DFT results

VTaC2 (P4/mmm) / DFT-PBE / bulk modulus: 309 GPa
Ba2SnTiO6 (P4mm), Cl substituting for O (next to 2 Sn), 1 in 24 / SevenNet-l3i5 (machine-learned potential) / substitution energy: 3.4 eV
GaAl2 (P-3m1), Ge substituting for Ga, 1 in 9 / rev-vdW-DF2 (remark: doubtful) / density of states within about 0.4 eV of the Fermi level: 0.302 states/eV per atom
TaNb2CN2 (Imm2), (010) surface, 8.8 Å film / DFT-r2SCAN / work function: 3.0 eV
LiC6 (Cmmm), Zn substituting for Li, 1 in 4 / DFT-PBEsol / density of states within about 0.4 eV of the Fermi level: 0.179 states/eV per atom
tantalum pentoxide (Ta2O5) (Cmmm), (010) surface, 19.5 Å thick film / GLLB-SC / calculated smallest direct gap: 3.837 eV; vs experiment: bulk Ta2O5 (Amm2): band gap 4.0 eV (powder, diffuse reflectance)
tetragonal platinum(II) sulfide (101), 9.0 Å thick film / DFT-PBEsol / ionization energy: 5.4 eV
rock-salt SiC (Fm-3m), (001) surface, 12.2 Å film / PBE+D3 (remark: doubtful: it includes the strain energy of another functional's geometry) / surface energy: 1.8 J/m2; vs experiment: SiC (phase not stated): mean surface energy 2.8 J/m² (ceramic)
hafnium germanate (HfGeO4) (Cmmm) / DFT-r2SCAN / calculated smallest direct gap: 2.263 eV
SbNbSe4 (P2/m), 2D slab, 1 layer thick / PET-OMat-S (machine-learned potential) (remark: doubtful: it includes the strain energy of another functional's geometry) / formation energy: -0.5 eV/atom
Ti2NO (11-20) (R-3m), 6.0 Å thick film / DFT-PBEsol / work function: 3.0 eV
BaCdAsF (100) (P4/nmm), 8.8 Å thick film / WC (remark: doubtful: it includes the strain energy of another functional's geometry) / surface energy: 0.6 J/m2
ordered Cd0.5Zn0.5S0.5Se0.5 (11-20) (R3m), 6.1 Å thick film / PBE+D3(BJ) / surface energy: 0.6 J/m2
MoVS2Te2 (P3m1), neutral molybdenum on the vanadium site (Mo_V), supercell size: 24 atoms, reference: pure elements / DFT (LDA) (remark: doubtful: it includes the strain energy of another functional's geometry) / formation energy: 0.5 eV
LaBi2FeO6 (R3), magnesium-on-bismuth substitution (Mg_Bi) (6-fold site), 1/8 substitution / DFT-PBEsol / mean distance from the doped site to its 6 nearest neighbours: 2.180 Å / change in volume per atom: 0.204 %
moncheite (platinum ditelluride), arsenic-on-tellurium substitution (As_Te), 1/18 substitution / r2SCAN+D3(BJ) / density of states within about 0.4 eV of the Fermi level: 0.308 states/eV per atom